Calculated properties

Formula  Symmetry  System  Theory  Remark  Result  experiment
B2 ScPd  -  -  DFT (r2SCAN)  -  volume 17.9 Å3/atom  volume 17.69 Å³/atom (diffraction)
LaGeBO₅  P3₁  -  an optimally tuned hybrid (PBE-based, with a spin-orbit correction)  -  calculated lowest direct band gap minus fundamental band gap from the optimally tuned hybrid 0.01 eV  -
Ni5GeO4(BO3)2  Pnma  (010) surface  r2SCAN+U  may be polar  surface energy σ 1.59 J m-2  -
LaRhS₃  Pnma  -  r2SCAN+rVV10  -  a-axis lattice thermal conductivity at 300 K (r2SCAN, phonon BTE) 4.39 W/(m K); b-axis lattice thermal conductivity at 300 K from the Boltzmann transport equation with r2SCAN 12.42 W/(m K); κL along c at 300 K (r2SCAN-BTE) 3.40 W/(m K); thermal-conductivity-weighted median phonon mean free path at 300 K from r2SCAN BTE calculations 30.3 nm; lattice contribution to the thermal conductivity at 300 K (directional average, single isotope per element, r2SCAN + BTE) 6.79 W/(m K); 4-phonon to total scattering rate ratio for heat-carrying modes (phonon BTE, r2SCAN, 300 K) 6.1 %  -